Calculated properties

r2SCAN+U predicts that Rb6MnInO6 [P-1] has a density of 4.33 g/cm³ and an energy above competing phases of 7 meV/atom.

r²SCAN predicts that Ti2CN [I41/amd] has a shear modulus of 213 GPa and a Young's modulus of 510 GPa. Experiment gives Ti2CN (alloy, Fm-3m) a Young's modulus of 430 GPa (sound velocity).

r2SCAN+rVV10 predicts that ZrTa2S6 [C2/m] has a formation energy of -1.4 eV per atom.

r²SCAN gives Pb3MgS4 [I-43m] a static dielectric constant of 88.

r²SCAN gives a (001)-oriented Hf2Ta6MoSn3 surface [Cccm] a surface energy of 1.9 J/m².

r2SCAN+rVV10 predicts that a (021)-oriented SbSiSe3 surface [P21/c] (remark: may be polar) has a surface energy of 0.4 J/m².

Boltzmann equation in r2SCAN predicts that ErWB4 [Pbam] (remark: without scattering by electrons; metallic, and in good metals electrons carry most of the heat; the lattice part leaves out scattering by electrons, so may be too high) has a ratio of the best direction's lattice thermal conductivity to the worst's at 300 K by the Boltzmann equation in r2SCAN of 1.62, a lattice thermal conductivity in its worst direction at 300 K by the Boltzmann equation in r2SCAN of 27.82 W/(m K) and a mean lattice thermal conductivity in r2SCAN at 300 K of 36.7 W/(m K).

Boltzmann equation in the hybrid HSE06 predicts that Sr3IrO6 [P21/c] has a share of the lattice thermal conductivity that is tunnelling between modes at 300 K by the Boltzmann equation in HSE06 of 19.15 % and a mean width of the phonons, as a share of their frequency, at 300 K by the Boltzmann equation in HSE06 of 3.78 %.

r²SCAN gives TiBeSi [P63/mmc] a resistivity at 300 K of 13 μΩ cm.

r2SCAN+rVV10 predicts that a (100)-oriented BeSiS3 surface [I-42d] (remark: perhaps lowered by a distortion) has a surface energy of 0.8 J/m².

r²SCAN predicts that TaW [Imma] has a bulk modulus of 255 GPa.

r²SCAN predicts that Ta4CoGe [P4/mcc] has a shear modulus of 130 GPa and a Young's modulus of 327 GPa.

r²SCAN predicts that ScZr2N3 [P63mc] has a density of 6.30 g/cm³, an energy above competing phases of 5 meV/atom, a cohesive energy of 7.00 eV/atom and a states at Fermi level of 0.13 per eV per atom.

r2SCAN+rVV10 predicts that a (100)-oriented SiPF7 surface [Pmn21] has a surface energy of 0.1 J/m².

r²SCAN gives Ni12Be7 [R-3] a calculated band gap of 0.0 eV.

r²SCAN gives TaCu3Po4 [P-43m] (temperature: 300) a lattice thermal conductivity along c at 300 K by the Boltzmann equation in r2SCAN of 3.07 W/(m K).

r²SCAN gives a (011)-oriented MgAlSiP3 surface [C222] a surface energy of 0.9 J/m².

r2SCAN+U predicts that HfVO3 [Pna21] (remark: without scattering by spins) has a lattice thermal conductivity along a at 300 K by the Boltzmann equation in r2SCAN+U of 11.22 W/(m K), a lattice thermal conductivity along b at 300 K by the Boltzmann equation in r2SCAN+U of 10.94 W/(m K), a lattice thermal conductivity along c at 300 K by the Boltzmann equation in r2SCAN+U of 9.02 W/(m K), a lattice thermal conductivity in its best direction at 300 K by the Boltzmann equation in r2SCAN+U of 11.22 W/(m K) and a mean lattice thermal conductivity with one isotope of each element at 300 K by the Boltzmann equation in r2SCAN+U of 10.45 W/(m K).

r²SCAN predicts that a (111)-oriented Hf2BeSi surface [Amm2] has a surface energy of 2.2 J/m².

HSE gives Ba4SrO5 [I4/mmm] a calculated least direct gap of 3.42 eV, a density of 5.83 g/cm³ and an energy above competing phases of 18 meV/atom.

r²SCAN gives Au5InSi [P4/mmm] a root-mean-square Fermi velocity of 11.61 10⁵ m/s, a plasma frequency along a of 7.75 eV, a plasma frequency along b of 7.75 eV and a plasma frequency along c of 7.17 eV.

G₀W₀@r2SCAN (with r2SCAN's spin-orbit coupling added) predicts that 1T-tin diselenide has a calculated excess of the least direct gap over the band gap by G0W0 with spin-orbit coupling of 0.56 eV.

r²SCAN predicts that the (310) surface of Ba3CdTi4O12 [Im-3m] has a surface energy of 1.0 J/m².

Boltzmann equation in r2SCAN predicts that CsAlS2 [C2/c] (temperature: 300) has a mean lattice thermal conductivity in r2SCAN at 300 K of 2.55 W/(m K), a lattice thermal conductivity in its worst direction at 300 K by the Boltzmann equation in r2SCAN of 0.50 W/(m K), a ratio of the best direction's lattice thermal conductivity to the worst's at 300 K by the Boltzmann equation in r2SCAN of 13.07, a mean width of the phonons, as a share of their frequency, at 300 K by the Boltzmann equation in r2SCAN of 3.90 % and a share of the lattice thermal conductivity that is tunnelling between modes at 300 K by the Boltzmann equation in r2SCAN of 6.00 %.